DFT results

Formula; Symmetry; Case; Functional; Remark; Result; lab value
COS; R3m; at 4.5 GPa; LDA; without LO-TO splitting; highest Γ-point phonon frequency 2064 1/cm; COS (R3m): highest zone-centre phonon = 2004 cm⁻¹ (film, 65 K, infrared transmission at normal incidence)
InGaAlAs3; P3m1; -1.5% [0001] uniaxial strain; PET-MAD-S 1.6+D3(BJ) (machine-learned potential); -; "strain energy per atom 2.121 meV/atom; uniaxial stress (tension positive) -1.823 GPa"; -
K3In2Br5; I4/mmm; -; PBEsol; -; θD from the mean sound velocity 146.6 K; -
MgZn2In2O6; R3m; (11-20) plane strained biaxially by +2%, remaining dimensions unchanged; HISS; -; calculated Eg^dir 3.412 eV; -
NiRh2; I4/mmm; -; HSE06; -; bulk modulus B 262 GPa; -
Ag; Fm-3m; +3% (111) biaxial strain; EAM (force field); -; cell volume per atom 17.7 A^3/atom; unstrained Ag (Fm-3m): volume = 17.05 Å³/atom (293 K, diffraction)
CaNbB4; P6/mmm; -; PET-MAD-S 1.6 (machine-learned potential); -; cell volume per atom 10.4 A^3/atom; -
SrPt2Cd3; P6/mmm; -; PBEsol; -; "basal-plane ρλ 15.88 10⁻¹⁶ Ω m²; ρ0 × λ (∥ c) 8.084 10⁻¹⁶ Ω m²; ν (Hill average) 0.328; longitudinal wave speed cL in a polycrystal 3.601 km s⁻¹; vt (polycrystal) 1.822 km s⁻¹; θD from the mean sound velocity 219.0 K"; -
BiTeF; P63mc; -2% (0001) biaxial strain; PET-MAD-S 1.6 (machine-learned potential); -; "strain energy per atom 6.564 meV/atom; direction-averaged in-plane stress σip (positive for tension) -1.932 GPa"; -
Na2TlInBr4; P2/m; +3% [100] uniaxial strain; HSE06; -; "calculated Eg^dir 3.369 eV; strain energy per atom 1.414 meV/atom; uniaxial stress (tension positive) 0.472 GPa"; -
BaSrFe2Rh2P4; C222; -; SevenNet-0 (machine-learned potential); -; ΔHf -0.90 eV/atom; -
ScInAlN3; P3m1; -2.25% [1-100] uniaxial strain; PET-MAD-S 1.6 (machine-learned potential); -; "direction-averaged lattice contribution to the thermal conductivity at room temperature 9.812 W/(m·K); basal-plane (⊥ c) lattice thermal conductivity at room temperature 9.879 W/(m·K); κph ∥ c at room temperature 9.680 W/(m·K); orientation-averaged phonon thermal conductivity at room temperature for isotopically pure material 9.820 W/(m·K)"; -
AgCuIn2; Amm2; -; PBEsol; -; "longitudinal wave speed cL in a polycrystal 3.517 km s⁻¹; vt (polycrystal) 1.586 km s⁻¹; θD from the mean sound velocity 200.4 K"; -
WTi3N4; P3m1; -; MS0; -; cell volume per atom 12.1 A^3/atom; -
Li2CdSnTe3Se; Cm; -; WC; -; calculated band gap 0.69 eV; -
Mn2CoIn; F-43m; -1% (111) biaxial strain; CHGNet 0.3.0 (machine-learned potential); "not the ground state; without LO-TO splitting"; highest Γ-point phonon frequency 204 1/cm; -
Cr2MoVN4; P3m1; -; r²SCAN+rVV10; -; DOS near EF (about ±0.2 eV) 0.509 states/eV per atom; -
MgZn2Se3; Cmc21; -; PBEsol; -; ΔHf -0.84 eV/atom; -
Sr2Ca2SbBiO; I4mm; +2% [001] uniaxial strain; r2SCAN; -; min. optical phonon freq. at Γ (imag. as negative) 63.94 1/cm; -
D1a WNi4; -; +1.2% [110] uniaxial strain; HSE06; -; cell volume per atom 11.3 A^3/atom; unstrained WNi4 (I4/m): volume = 11.67 Å³/atom (diffraction)
ZrAuSn2; P4/mmm; -; HSE06; -; calculated band gap 0.00 eV; -
Cd4PbS3Se2; Imm2; -; LDA; -; ΔHf -0.55 eV/atom; -
TlGeSbI6; P312; -; PBEsol; -; "min. optical phonon freq. at Γ (imag. as negative) 13.94 1/cm; mean electronic dielectric constant ε∞ 7.135; long-wavelength index of refraction (isotropic average) 2.671"; -
Sr2NiAuP2; P-6m2; -; PET-OMat-S (machine-learned potential); -; ΔHf -0.85 eV/atom; -